Simulation summary

Within PBE, WMoGe2Si2 (space group P4mm, No. 99) is found to have an atomic volume of 14.5 Å³ per atom.

AlInGa2P4 (aluminum indium gallium phosphide) (space group I-42m, No. 121) was studied in GFN1-xTB (tight binding), where its atomic volume equals 22.8 Å³ per atom.

half-Heusler LiZnAs (space group F-43m, No. 216) was studied in PET-OMAD-S+D3(BJ) (machine-learned potential), where its atomic volume equals 16.1 Å³ per atom.

Within WC, Sr3Ca4 (space group Cm) is found to have an atomic volume of 43.1 Å³ per atom.

Within MACE-MPA-0 (machine-learned potential), InVO4 (indium vanadium oxide) (space group Cmcm, No. 63) is found to have an atomic volume of 14.4 Å³ per atom. As measured, InVO4 (Cmcm) has a volume of 13.53 Å³/atom (diffraction).

Within MACE-MPA-0 (machine-learned potential), Pb5S4Se (space group C2/m, No. 12) is found to have an atomic volume of 27.9 Å³ per atom.

Within r²SCAN, AgInTe2 chalcopyrite is found to have an atomic volume of 34.1 Å³ per atom. When it is measured, the volume is 33.02 Å³/atom (diffraction).

Within MACE-MPA-0 (machine-learned potential), K2TeO3 (space group P-3) is found to have an atomic volume of 21.1 Å³ per atom. As measured, it has a volume of 20.11 Å³/atom (diffraction).